1. In2Zn2Ag2Se5S [P1, #1]: PBEsol (remark: doubtful: it relaxed to a cell whose proportions differ from the given one's by over 8%) isotropic shear modulus μ (Hill approximation) 18.40 GPa, Young's modulus E in the Hill approximation 49.92 GPa, highest Γ-point phonon frequency of the simulation cell 294.8 cm⁻¹, energy of mixing ΔE_mix (reference states: AgZnInS3 and AgZnInSe3, both in space group Cm) 3.407 meV atom⁻¹, Voigt-Reuss-Hill Poisson ratio ν_VRH 0.357, vL (polycrystal) 3.853 km/s
2. WPt intermetallic [Pmma, #51]: PET-OMat-S (machine-learned potential) isotropic shear modulus μ (Hill approximation) 144.1 GPa, Young's modulus E in the Hill approximation 369.5 GPa, Voigt-Reuss-Hill Poisson ratio ν_VRH 0.282, vL (polycrystal) 4.847 km/s, polycrystalline transverse sound velocity 2.670 km/s, Debye temperature from elastic constants 354.8 K
3. calcium indium bismuth antimonide (Ca3In6Bi2Sb) [C2/m, #12]: PET-OMat-S (machine-learned potential) isotropic shear modulus μ (Hill approximation) 9.94 GPa, Young's modulus E in the Hill approximation 27.22 GPa, highest Γ-point phonon frequency of the simulation cell 164.7 cm⁻¹, energy of mixing ΔE_mix (reference states: CaIn2Bi and CaIn2Sb, both in space group P4/mmm) -0.138 meV atom⁻¹, Voigt-Reuss-Hill Poisson ratio ν_VRH 0.370, vL (polycrystal) 2.713 km/s
4. Cu3SbTe4 [C2/m, #12]: MACE-MPA-0 (machine-learned potential) isotropic shear modulus μ (Hill approximation) 11.37 GPa, Young's modulus E in the Hill approximation 31.40 GPa, highest Γ-point phonon frequency of the simulation cell 181.4 cm⁻¹, Voigt-Reuss-Hill Poisson ratio ν_VRH 0.381, vL (polycrystal) 2.897 km/s, polycrystalline transverse sound velocity 1.270 km/s
5. lanthanum zirconium oxide (La2Zr2O7) [C2/m, #12]: PET-OMAD-S (machine-learned potential) isotropic shear modulus μ (Hill approximation) 22.98 GPa, Young's modulus E in the Hill approximation 63.94 GPa, Voigt-Reuss-Hill Poisson ratio ν_VRH 0.391, vL (polycrystal) 5.231 km/s, polycrystalline transverse sound velocity 2.211 km/s, Debye temperature from elastic constants 282.0 K [experimental value: La2Zr2O7 (Fd-3m): Young's modulus 239 GPa (powder), longitudinal speed of sound 6.371 km/s (polycrystal, 98.75% dense, ultrasonic reflection), transverse speed of sound 3.72 km/s (polycrystal, 98.75% dense, ultrasonic reflection); La2Zr2O7 (pyrochlore, Fd-3m): shear modulus 94.2 GPa (ceramic, 298 K, fully dense value, ultrasonic pulse-echo), Poisson's ratio 0.268 (298 K, ultrasonic pulse-echo)]
6. Sr3Se2Te [P-3m1]: PET-OMAD-S (machine-learned potential) isotropic shear modulus μ (Hill approximation) 25.60 GPa, Young's modulus E in the Hill approximation 63.45 GPa, elastic tensor component C11 73.33 GPa, elastic tensor component C12 21.82 GPa, elastic tensor component C13 27.74 GPa, elastic tensor component C33 63.84 GPa
7. strontium manganese palladium oxide (Sr4MnPdO6) [C2/m, #12]: HSE06 (remark: doubtful) isotropic shear modulus μ (Hill approximation) 55.00 GPa, Young's modulus E in the Hill approximation 139.3 GPa, highest Γ-point phonon frequency of the simulation cell 616.0 cm⁻¹, Voigt-Reuss-Hill Poisson ratio ν_VRH 0.267, vL (polycrystal) 5.564 km/s, polycrystalline transverse sound velocity 3.138 km/s
8. tantalum diphosphide (TaP2) [P-1, #2]: PBEsol isotropic shear modulus μ (Hill approximation) 120.2 GPa, Young's modulus E in the Hill approximation 294.0 GPa, highest Γ-point phonon frequency of the simulation cell 452.3 cm⁻¹, Voigt-Reuss-Hill Poisson ratio ν_VRH 0.223, vL (polycrystal) 6.250 km/s, polycrystalline transverse sound velocity 3.732 km/s